Calculated properties

formula  symmetry  case  experiment  theory  remark  result
ScTaSbP  P-6m2  ε_[1-100] = +2.4%, uniaxial  -  PBEsol  -  density of states within about 0.2 eV of the Fermi level 0.396 states/eV per atom; energy relative to the unstrained cell 3.288 meV/atom; uniaxial stress, positive in tension 2.376 GPa
cesium lutetium manganese oxide (CsLuMn2O6)  P-6m2  under 1.5 GPa pressure  -  PBE  -  computed band gap 0.0 eV
CdHgSSe  R3m  -4.5% (0001) biaxial strain  -  vdW-DF-cx  -  volume 26 Å³ per atom
Zr3S2Se4  P-3m1  -  -  SCAN  -  computed smallest direct gap 1.007 eV
Mo6Al7 intermetallic  R-3m  -  -  EAM (force field)  doubtful: it relaxed to a cell whose proportions differ from the given one's by over 8%  bulk modulus 166 GPa
ordered Ga0.875Al0.125N  Cm  ε_[010] = -0.5%, uniaxial  -  PBE  -  hole mass (harmonic mean over directions) 0.472 m_e; energy relative to the unstrained cell 0.273 meV/atom; uniaxial stress, positive in tension -1.419 GPa
ordered Sn0.375Si0.125Ge0.5  R3  under biaxial strain of +2% in the (0001) plane, other dimensions fixed  -  revTPSS  -  density of states within about 0.2 eV of the Fermi level 0.338 states/eV per atom
ordered MnS0.5Se0.5  R-3m  +1.2% (11-20) biaxial strain  -  PBEsol  not the ground state  magnetic moment 2.1 μB per atom
GaInNSb  P3m1  at 0.5 GPa  -  r²SCAN  -  density of states within about 0.4 eV of the Fermi level 0.249 states/eV per atom
half-Heusler HfPtGe  -  -  -  LDA  -  static dielectric constant 20
Na2TlIn intermetallic  F-43m  -  -  PBE  -  elastic constant C44 14.67 GPa; Poisson's ratio (Hill average) 0.346
TiSi3O8  P3  -  -  HSE06  -  computed smallest direct gap 6.194 eV
cesium lithium chromium oxide (CsLiCrO4)  F-43m  -1.5% (111) biaxial strain  -  HSEsol  -  computed smallest direct gap 4.189 eV
Ca2CdH6  I4/mmm  on the lattice of Ca2HgH6  -  HSEsol  -  computed band gap 0.4 eV
titanium tantalum niobium nitride (TiTa2Nb2N5)  C2/m  -1% (001) biaxial strain  -  SevenNet-l3i5 (machine-learned potential)  -  energy relative to the unstrained cell 3.012 meV/atom; mean in-plane stress, positive in tension -4.603 GPa
scandium lead tantalum oxide (ScPb2TaO6)  Amm2  -  -  SevenNet-0+D3(BJ) (machine-learned potential)  -  bulk modulus 112 GPa
niobium arsenide (Nb5As4)  I4/m  -  -  AM05  -  formation energy -0.6 eV per atom
Pd3Sn2Bi2 intermetallic  Cm  under 9 GPa pressure  -  PBEsol  -  lattice constant a 12.60 Å; lattice constant b 4.230 Å; lattice constant c 5.493 Å; density 11.52 g/cm³; mean distance to the nearest neighbour 2.680 Å; mean distance from the Pd site to its first shell of neighbours 2.788 Å
Ta2CSi  R-3m  -  -  revTPSS  doubtful: it includes the strain energy of another functional's geometry  formation energy -0.5 eV per atom
ordered Zr0.5Ti0.5Si2  F222  ε_[100] = -2.4%, uniaxial  -  PBEsol  -  density of states within about 0.2 eV of the Fermi level 0.359 states/eV per atom
BaAl2ZrO6  P21/m  on the lattice of BaAl2TiO6  -  HSE03  -  computed band gap 3.5 eV
zirconium sulfide (ZrS2)  -  sheet, at the lattice parameters of SnS2  -  MS2  -  electron affinity 5.3 eV
La2Pt3Pd3 intermetallic  P-4m2  -2% (100) biaxial strain  -  PET-OMAD-S (machine-learned potential)  -  volume 18 Å³ per atom
Al5NP4  R3m  -  -  PBE  -  electron effective mass 0.21 electron masses
gallium iron oxide (GaFeO3)  R32  +1.2% (11-20) biaxial strain  unstrained GaFeO3 (orthorhombic Pna21): band gap 2.2 eV (powder, 300 K, UV-vis diffuse reflectance)  PBE  not the ground state; doubtful: the gap is so narrow that the bands may be crossed or inverted  computed band gap 0.0 eV
NbCo2 intermetallic  Fd-3m  -  Debye temperature 495 K (MgCu2 type, calorimetric, extrapolated to 0 K)  r2SCAN+rVV10  -  density of states within about 0.2 eV of the Fermi level 1.457 states/eV per atom; Poisson's ratio (Hill average) 0.282; longitudinal speed of sound in a polycrystal 6.804 km/s; transverse speed of sound in a polycrystal 3.747 km/s; elastic Debye temperature 538.8 K
CdZnSi2O6  R3  -  -  r²SCAN  doubtful  hole mass (harmonic mean over directions) 2.141 m_e
ordered Cs0.5K0.5H  R-3m  -  -  PBEsol  -  formation energy -0.2 eV per atom
ordered Ge0.75Si0.25  P-3m1  ε_[0001] = +0.8%, uniaxial  -  PBE  -  energy relative to the unstrained cell 0.653 meV/atom; uniaxial stress, positive in tension 1.181 GPa
Fe2Pt3Ni3 intermetallic  C2/m  under biaxial strain of +2% in the (001) plane, other dimensions fixed  -  PBE  -  magnetic moment 1.1 μB per atom
Sc2Si3N4O3  P-421m  -  -  PBE  doubtful  electron effective mass 1.15 electron masses
TiSiC2  Cm  +0.8% (001) biaxial strain  -  r²SCAN  -  hole mass (harmonic mean over directions) 0.904 m_e